Computed values

Ca3Ag3As2P (P-62m) / PBEsol / GH: 43.82 GPa / isotropic Young's modulus in the Voigt–Reuss–Hill (VRH) scheme: 109.3 GPa / elastic stiffness coefficient c11: 128.3 GPa / elastic stiffness coefficient c12: 43.55 GPa / elastic stiffness coefficient c13: 44.60 GPa / elastic stiffness coefficient c33: 128.0 GPa
Mg3CuAl3Ge2 (P-62m) / PET-OMat-S (machine-learned potential) / bulk modulus B0: 69 GPa
W3Mo5 (Pmm2) / r2SCAN+SOC / density of states within about 0.4 eV of the Fermi energy: 0.520 states/eV per atom
WO3 (Pm-3m), Ni substituting for W, 1 in 8 / PBE0 (remark: doubtful: the moment doesn't fit the electron count, so bands are partly filled on this k-mesh) / computed gap between the highest occupied and lowest unoccupied levels: 0.000 eV / net spin magnetic moment per cell: 1.746 μ_B / largest on-site spin moment: 0.887 μ_B
VZn7 (Fm-3m), Hg_Zn (next to 12 Zn), 1-in-28 replacement / PET-OMat-S (machine-learned potential) / substitution energy: 0.76 eV
CaBi2O6 (P-31m) / LDA / atomic volume: 14.5 Å3/atom
YbCuSb (P63mc) / rMS-RPBEl (remark: doubtful) / density of states within about 0.2 eV of the Fermi energy: 0.074 states/eV per atom
Al3GaP3Sb (Amm2) / SevenNet-0 (machine-learned potential) / formation energy from the elements: -0.46 eV per atom
MgCo2As2 (Fmmm) / MACE-MPA-0 (machine-learned potential) / atomic volume: 15.3 Å3/atom
AlInGa6Te4Se4 (P1) / rev-vdW-DF2 (remark: doubtful: the gap is so narrow that the bands may be inverted) / electron effective mass: 0.09 m_e
RhZn2Ga (P4/mmm), Co_Rh, 1-in-8 replacement / r2SCAN / density of states within about 0.4 eV of the Fermi energy: 0.398 states/eV per atom
Zn2PBr (I-42d) / LDA / computed largest gap near EF: 1.614 eV / computed gap between the highest occupied and lowest unoccupied levels: 1.614 eV
Fe2PdAl2B2 (Cmmm) / PBEsol / magnetization M: 0.28 μB/atom
Mn2Ga5 (P4/mbm) / r2SCAN+rVV10 / magnetization M: 0.74 μB/atom; vs expt.: saturation moment per atom = 0.3871 μB (magnetisation measurement)
InAlI4 (P21/m), neutral v_In, 24-atom simulation cell / r2SCAN+rVV10 / computed largest gap near EF: 2.623 eV / computed gap between the highest occupied and lowest unoccupied levels: 0.370 eV
Pd7SnGe2 (Fmmm), Ag_Pd (11-fold site), 1-in-21 replacement / SOGGA / substitution energy: 0.97 eV